Calculations on In4N3P (No. 121) with HSE06 yield a calculated band gap Eg of 0.3 eV.
With PET-OMAD-S (machine-learned potential), we obtain for ordered AlP0.5As0.5 (No. 12) a minimum optical phonon frequency ω_min at the Γ point (imaginary modes negative) of 49.04 cm⁻¹, an average lattice thermal conductivity at 300 K of 19.90 W/mK and an average lattice thermal conductivity of the isotopically pure crystal at 300 K of 19.90 W/mK.
With r2SCAN, we obtain for InCu (No. 63) a cell volume per atom of 17 Å^3/atom.
Calculations on Al2B3N5 (I-4m2) (at 8 GPa) with r2SCAN yield a calculated band gap Eg of 3.1 eV.
With PET-MAD-S 1.6 (machine-learned potential), we obtain for K3In2I5 (No. 12) a minimum optical phonon frequency ω_min at the Γ point (imaginary modes negative) of 27.13 cm⁻¹.
Calculations on ordered TlO3Br0.5Cl0.5 (No. 160) with MACE-MPA-0 (machine-learned potential) (remark: doubtful: it relaxed to a cell whose proportions differ from the given one's by over 8%) yield a ΔHf of -0.5 eV per atom.
Calculations on Al2GaB6 (No. 166) with r2SCAN+D4 yield a calculated band gap Eg of 0.0 eV.
With HSE12, we obtain for FeSi4 (No. 69) a density of states N(E) averaged over approximately EF ± 0.4 eV of 0.225 states/eV per atom.
With SOGGA11-X, we obtain for cesium hexafluoroaurate(V) (CsAuF6) (No. 148) ((10-10) in-plane biaxial strain of -3%) a calculated band gap Eg of 7.0 eV.
Calculations on Al3PAs2 (Imm2) (at 8 GPa) with PET-OMat-S (machine-learned potential) yield an average lattice thermal conductivity at 300 K of 38.31 W/mK and an average lattice thermal conductivity of the isotopically pure crystal at 300 K of 38.31 W/mK.
Calculations on VMo2W3 (P4/mmm) (on the lattice of VNb2W3) with PBEsol yield a density of states N(E) averaged over approximately EF ± 0.2 eV of 0.492 states/eV per atom.
Calculations on HfZrNi4Al2 (P-6m2) with SG4 yield a density of states N(E) averaged over approximately EF ± 0.2 eV of 0.669 states/eV per atom.
Calculations on Mo2CrMn3 (No. 166) ((0001) in-plane biaxial strain of -0.5%) with MACE-MPA-0 (machine-learned potential) yield a cell volume per atom of 13 Å^3/atom.
Calculations on Ta2Nb3Ge (No. 166) with PBEsol yield a basal-plane resistivity scaling figure of merit (ρ0λ) of 11.72 10⁻¹⁶ Ω m², a c-axis resistivity scaling figure of merit (ρ0λ) of 12.57 10⁻¹⁶ Ω m², a Hill-averaged Poisson ratio of 0.353, a longitudinal sound velocity vl (polycrystalline) of 4.856 km s⁻¹, a vt (polycrystal) of 2.312 km s⁻¹ and a Debye temperature from elastic constants of 298.9 K.
Calculations on W3Si4 (I4/mmm) with PBEsol (remark: without LO-TO splitting) yield a maximum zone-center phonon frequency (no LO-TO splitting) of 440 cm⁻¹.
With LDA, we obtain for CaHgCl2 (No. 166) (+3.38% shear deformation between [0001] and [11-20]) a calculated Eg (direct) of 3.303 eV.
With r2SCAN, we obtain for GeSi5 (No. 44) (2 GPa) a maximum distance from Ge to its first-shell neighbors of 2.386 angstrom and a ΔV/V of -2.028 %.
Calculations on YGaO2Se (No. 99) with evGW@r2SCAN yield a calculated band gap Eg of 3.3 eV.
Calculations on InGa3P3As (R3m) (on the lattice of InGa3P3Sb) with GW (G0W0@r2SCAN) yield a calculated Eg (direct) of 0.835 eV.
With PBEsol, we obtain for ScInW2N6 (Pm) (-3% biaxial strain in the (100) plane, other dimensions held) a minimum optical phonon frequency ω_min at the Γ point (imaginary modes negative) of 43.55 cm⁻¹.
With PET-OMat-S (machine-learned potential), we obtain for CaPdAuP2 (I-4m2) a minimum optical phonon frequency ω_min at the Γ point (imaginary modes negative) of 41.88 cm⁻¹.
With HSE12s, we obtain for Hf2WAu (No. 123) a density of states N(E) averaged over approximately EF ± 0.2 eV of 0.675 states/eV per atom, an average vF of 4.568 10⁵ m/s, an arithmetic mean of the Voigt and Reuss shear moduli of 53.65 GPa, a VRH-averaged elastic modulus E of 144.6 GPa, an elastic constant C11 of 239.9 GPa and an elastic constant C12 of 142.6 GPa.
With r2SCAN+D3(BJ), we obtain for Zn3Al2S5Se (No. 146) ((0001) in-plane biaxial strain of -0.5%) a calculated band gap Eg of 2.9 eV.
With r2SCAN+SOC, we obtain for niobium trialuminide (NbAl3) (No. 123) a cell volume per atom of 16 Å^3/atom.
Calculations on ZrVW (Imma) with BEEF-vdW (remark: doubtful: it includes the strain energy of another functional's geometry) yield a ΔHf of -0.1 eV per atom.
With PBEsol, we obtain for MoNbAl2 (No. 123) a cell volume per atom of 16 Å^3/atom.
Calculations on L10-ordered IrMn (+2.25% strain applied along the [001] axis) with r2SCAN yield a cell length a of 2.742 angstrom, a c-axis length of 3.663 angstrom, a ρ_calc of 14.90 g/cm^3, a mean distance to the closest neighbouring atom of 2.667 angstrom, a shortest Mn–neighbor distance in the first coordination shell of 2.667 angstrom and a maximum distance from Mn to its first-shell neighbors of 2.742 angstrom. As measured, unstrained IrMn (P4/mmm) has a = 2.726, c = 3.643 Å (diffraction).
Calculations on ordered Zn0.5Hg0.5S (No. 122) with PET-MAD-S 1.6 (machine-learned potential) yield an elastic constant C44 of 31.11 GPa, a highest phonon frequency at q = 0 for the cell used in the calculation of 308.6 cm⁻¹, a Hill-averaged Poisson ratio of 0.350, a longitudinal sound velocity vl (polycrystalline) of 3.904 km s⁻¹, a vt (polycrystal) of 1.877 km s⁻¹ and a Debye temperature from elastic constants of 222.4 K.
With MACE-MPA-0 (machine-learned potential), we obtain for Pb2CdSn3Se6 (C2/m) a ΔHf of -0.5 eV per atom.
With SevenNet-0 (machine-learned potential), we obtain for ordered Cd0.4Zn0.6Se0.8Te0.2 (No. 160) (at the lattice parameters of Mg2Zn3Se4Te) (remark: without LO-TO splitting) a maximum zone-center phonon frequency (no LO-TO splitting) of 214 cm⁻¹.
With r2SCAN, we obtain for Cs2Rb2AuI2Br (No. 65) an average bond length from I to its 6 closest atoms of 3.697 angstrom.
Calculations on Ca2MgS3 (No. 164) with WC yield a ΔHf of -2.0 eV per atom.